* Mg₂PdAu₈ in C2/m: r²SCAN volume 17.1 Å³ per atom
* Ca₅Sn₃F in I4/mcm: r²SCAN volume 27.7 Å³ per atom
* MgMn2Pd5 in I4/mmm: r²SCAN volume 15.0 Å³ per atom
* Ti4VSi3 in I4/mcm: r²SCAN volume 14.7 Å³ per atom
* KCuCoCl5 in C2/c: r2SCAN+U+rVV10 volume 24.1 Å³ per atom
* tin monoxide in P2₁2₁2₁: r²SCAN volume 19.6 Å³ per atom; vs measured: SnO (P4/nmm): volume 18.13 Å³/atom (296 K, diffraction)
* MgZr₃Co₄ in R-3m: r²SCAN volume 15.7 Å³ per atom
* Fr₅PdO₂Se in P4/mmm: r2SCAN+rVV10 volume 38.3 Å³ per atom
* Cs₂BaPu₂O₇ in I4/mmm: r²SCAN volume 18.8 Å³ per atom
* La₆BiAs₂P₃ in C2/m: r2SCAN+rVV10 volume 29.6 Å³ per atom
* Mn₅(PO₄)₂(P₂O₇)₂ in P2₁/c: r2SCAN+U volume 13.2 Å³ per atom
* C₁₉H₁₃ClO in Pc: r2SCAN+rVV10 volume 10.1 Å³ per atom
* Mg₂Pt₅Au in Pbam: r²SCAN volume 15.5 Å³ per atom
* MgGa₉Al₂ in P6/mmm: r²SCAN volume 17.9 Å³ per atom
* VNi₇Sb₂As₂ in I4/mmm: r²SCAN volume 15.1 Å³ per atom
* CaMn2C2 in I4/mmm: r²SCAN volume 12.4 Å³ per atom
* Zr6GeP2 in P-62m: r²SCAN volume 19.2 Å³ per atom
* Cs₃Ho₂TmSe₆ in C2/m: r2SCAN+rVV10 volume 31.3 Å³ per atom
* Ta4AlGeC2 in P-6m2: r²SCAN volume 14.2 Å³ per atom
* Li₂MgHfO₄ in I-4m2: r²SCAN volume 9.8 Å³ per atom
* Sr₃Zn₃Al in C2/m: r²SCAN volume 28.3 Å³ per atom
* Ca2(O2)Cl2 in C2/m: r2SCAN+rVV10 volume 19.2 Å³ per atom
* Pt₆AuZn₅ in Immm: r²SCAN volume 14.6 Å³ per atom
* Tl₃SmBi₂Se₆ in C2/m: r2SCAN+rVV10 volume 29.6 Å³ per atom